PbCaNb2O6 (space group P4/mmm) by PBE (remark: doubtful: it includes the strain energy of another functional's geometry) => enthalpy of formation -2.34 eV/atom
NbRuCo (space group Imma) by PBE (remark: doubtful: it includes the strain energy of another functional's geometry) => enthalpy of formation -0.09 eV/atom
WC (space group P6_3mc) by vdW-DF2 (remark: doubtful: it includes the strain energy of another functional's geometry) => enthalpy of formation 0.38 eV/atom; vs experiment: WC (P-6m2): formation enthalpy -0.197 eV/atom (298 K)
ZrSiGe2 (space group P-4m2) by PBEsol => enthalpy of formation 0.34 eV/atom
ordered Ga0.5Al0.5N (space group R-3m) by WC => enthalpy of formation -0.73 eV/atom
Nb3V3Sn2 (space group R32) by WC => enthalpy of formation -0.11 eV/atom
RuCoSi4 (space group R-3m) by PBE (remark: doubtful: it includes the strain energy of another functional's geometry) => enthalpy of formation -0.34 eV/atom
KLiTaNbSe6 (space group R3) by LDA (remark: doubtful: it includes the strain energy of another functional's geometry) => enthalpy of formation -0.80 eV/atom
Pb3HfTi2O9 (space group P-3m1) by PW91 (remark: doubtful: it includes the strain energy of another functional's geometry) => enthalpy of formation -2.38 eV/atom
ordered Sc0.5Al0.5N (space group Pna2_1) by r²SCAN => enthalpy of formation -1.77 eV/atom
Sn4PbGe3 (space group P3m1) by AM05 (remark: doubtful: it includes the strain energy of another functional's geometry) => enthalpy of formation 0.12 eV/atom
cubic Pt3Al by r²SCAN+rVV10 (remark: doubtful: it includes the strain energy of another functional's geometry) => enthalpy of formation -0.72 eV/atom; vs experiment: Pt3Al (P4/mbm): formation enthalpy -280 kJ/mol (quoted from the de Boer 1988 and Pretorius 1991 compilations)
ordered Hf0.8Zr0.2C (space group I4/mmm) by PBE => enthalpy of formation -0.99 eV/atom
Mg3Zn2O5 (space group R-3m) by PBE => enthalpy of formation -2.15 eV/atom
wurtzite ZnTe by MACE-MPA-0+D3(BJ) (machine-learned potential) => enthalpy of formation -0.38 eV/atom; vs experiment: ZnTe (F-43m): formation enthalpy -120 kJ/mol (298 K, thermochemical tables)
CoCdZn2O4 (space group Pm) by PBE => enthalpy of formation -1.11 eV/atom
Ti3Cu3Ga2B (space group Amm2) by PET-OMat-S (machine-learned potential) => enthalpy of formation -0.16 eV/atom
ordered In0.75Ga0.25Se (space group P3m1) by revPBE+D3(BJ) (remark: doubtful: it includes the strain energy of another functional's geometry) => enthalpy of formation -0.46 eV/atom
Ta3Se2S4, freestanding sheet by PET-OMat-S (machine-learned potential) => enthalpy of formation -0.98 eV/atom
CdMnS2 (space group P3m1) by r²SCAN+rVV10 (remark: not the ground state; doubtful: it includes the strain energy of another functional's geometry) => enthalpy of formation -0.94 eV/atom
InBNP (space group P-6m2) by PBE+D2 => enthalpy of formation 0.44 eV/atom
BaCO3 (space group R3m) by MACE-MPA-0 (machine-learned potential) => enthalpy of formation -2.44 eV/atom; vs experiment: BaCO3 (witherite, Pnma): formation enthalpy -1218.8 kJ/mol, or -2.5264 eV/atom (298.15 K)
TiMoGe (space group P-62m) by AM05 (remark: doubtful: it includes the strain energy of another functional's geometry) => enthalpy of formation -0.44 eV/atom
Zn3TeO6 (space group R3) by PBEsol => enthalpy of formation -1.35 eV/atom